FeMo3S4 (P-1): calculated and measured properties

Volume: calculated: GGA-PBEsol 15.98 Å³/atom; MACE-MPA-0 (machine-learned potential) 16.66 Å³/atom; r²SCAN 16.97 Å³/atom | expt.: 16.79 Å³/atom (diffraction)